DFT results

PBE predicts that HoMn<sub>4</sub>Fe<sub>2</sub>Al<sub>6</sub> [Immm, orthorhombic] has a cell parameter a of 5.039 Å, a length of lattice vector b of 8.548 Å and a unit-cell parameter c of 8.661 Å.
PBEsol gives RuCoAl [Cmcm, orthorhombic] (+1% equibiaxial strain in (001)) a cell parameter a of 4.219 Å, a length of lattice vector b of 8.554 Å, a unit-cell parameter c of 4.214 Å, a mass density of 8.166 g cm⁻³, an average distance from each atom to its closest neighbor of 2.444 Å and a minimum distance from Ru to its nearest neighbors of 2.466 Å.
PBEsol predicts that Sc<sub>3</sub>Al<sub>2</sub>N<sub>5</sub> [C2/m, monoclinic] has a cell parameter a of 10.07 Å, a length of lattice vector b of 3.047 Å, a unit-cell parameter c of 7.487 Å, a mass density of 4.265 g cm⁻³, an average distance from each atom to its closest neighbor of 2.114 Å and a ∠(a, c) of the conventional cell of 118.7 degrees.
r²SCAN predicts that W<sub>3</sub>MoO<sub>12</sub> [I4mm, tetragonal] (4 GPa) has a cell parameter a of 7.476 Å, a unit-cell parameter c of 7.844 Å, a mass density of 6.359 g cm⁻³, an average distance from each atom to its closest neighbor of 1.816 Å, a minimum distance from W to its nearest neighbors of 1.742 Å and a first-shell W bond distance (max.) of 1.894 Å.
PBE+U predicts that NaCr<sub>4</sub>Co<sub>3</sub>O<sub>12</sub> [Im-3, cubic] has a cell parameter a of 7.364 Å.
PBEsol gives scandium chromite [P4mm, tetragonal] (3 GPa) a cell parameter a of 3.679 Å, a unit-cell parameter c of 4.000 Å, a mass density of 4.446 g cm⁻³, an average distance from each atom to its closest neighbor of 1.926 Å and an average distance from the Cr site to its 6 nearest neighbors of 1.913 Å.
PBEsol gives VWN<sub>2</sub> [Imm2, orthorhombic] (-1% equibiaxial strain in (010)) a cell parameter a of 2.774 Å, a length of lattice vector b of 5.498 Å, a unit-cell parameter c of 4.784 Å, a mass density of 11.96 g cm⁻³, an average distance from each atom to its closest neighbor of 2.103 Å and a minimum distance from N to its nearest neighbors of 2.101 Å.
PBE gives α-quartz GeO2 [P3221] (+1.5% biaxial strain in the (11-20) plane) a cell parameter a of 5.132 Å, a unit-cell parameter c of 5.853 Å, a mass density of 3.957 g cm⁻³, an average distance from each atom to its closest neighbor of 1.768 Å, a minimum distance from Ge to its nearest neighbors of 1.767 Å and a first-shell Ge bond distance (max.) of 1.773 Å. Measurements on unstrained GeO2 (alpha-quartz type, P3221) find a = 4.987, c = 5.652 Å (300 K, diffraction). Measurements on unstrained GeO2 (hexagonal, α-quartz type, P3121) find a density of 4.228 g/cm³.
PBE gives Li2Au3Cl6 [C2/m] (at 1.5 GPa) a cell parameter a of 7.870 Å, a length of lattice vector b of 6.758 Å, a unit-cell parameter c of 9.254 Å, a mass density of 5.548 g cm⁻³, an average distance from each atom to its closest neighbor of 2.392 Å and a minimum distance from Au to its nearest neighbors of 2.342 Å.
PBE gives PbZrO2Se [P4/mmm] a cell parameter a of 4.171 Å, a unit-cell parameter c of 5.525 Å, a mass density of 7.073 g cm⁻³, an average distance from each atom to its closest neighbor of 2.394 Å, a minimum distance from O to its nearest neighbors of 2.085 Å and a first-shell O bond distance (max.) of 2.085 Å.
rVV10 predicts that NbSnTe<sub>4</sub> [P3m1, trigonal] (-0.75% equibiaxial strain in (0001)) has a cell parameter a of 3.929 Å, a unit-cell parameter c of 13.89 Å, a mass density of 6.457 g cm⁻³, an average distance from each atom to its closest neighbor of 2.925 Å, a minimum distance from Te to its nearest neighbors of 2.874 Å and a first-shell Te bond distance (max.) of 2.978 Å.
PBE gives Ti<sub>3</sub>WSi<sub>8</sub> [Amm2, orthorhombic] (+1% axial strain in the [100] direction) a cell parameter a of 7.229 Å, a length of lattice vector b of 3.514 Å, a unit-cell parameter c of 13.56 Å, a mass density of 5.324 g cm⁻³, an average distance from each atom to its closest neighbor of 2.507 Å and a minimum distance from Ti to its nearest neighbors of 2.570 Å.
PBEsol gives Hg7ZnSe3Te5 [R3m] (+2.25% biaxial strain in the (0001) plane) a cell parameter a of 4.573 Å, a unit-cell parameter c of 86.07 Å, a mass density of 7.491 g cm⁻³, an average distance from each atom to its closest neighbor of 2.720 Å, a minimum distance from Zn to its nearest neighbors of 2.633 Å and a first-shell Zn bond distance (max.) of 2.736 Å.
PBE+D3(BJ) gives Hf<sub>4</sub>S<sub>7</sub>Se [P3m1, trigonal] a cell parameter a of 7.238 Å, a unit-cell parameter c of 5.827 Å, a mass density of 6.391 g cm⁻³, an average distance from each atom to its closest neighbor of 2.547 Å, a minimum distance from S to its nearest neighbors of 2.534 Å and a first-shell S bond distance (max.) of 2.549 Å.
PBE predicts that wurtzite InSb [P63mc] has a cell parameter a of 4.662 Å, a unit-cell parameter c of 7.670 Å, a mass density of 5.443 g cm⁻³ and an average distance from each atom to its closest neighbor of 2.860 Å. Experiment gives InSb (P63mc) a = 4.571, c = 7.522 Å (nanostructure, X-ray diffraction). Experiment gives InSb (cubic, F-43m) a density of 5.78 g/cm³.
PBEsol gives TiNb<sub>2</sub>N<sub>3</sub> [C2/m, monoclinic] (+1% equibiaxial strain in (001)) a cell parameter a of 10.29 Å, a length of lattice vector b of 3.071 Å, a unit-cell parameter c of 8.643 Å, a mass density of 7.459 g cm⁻³, an average distance from each atom to its closest neighbor of 2.133 Å and a minimum distance from Ti to its nearest neighbors of 2.101 Å.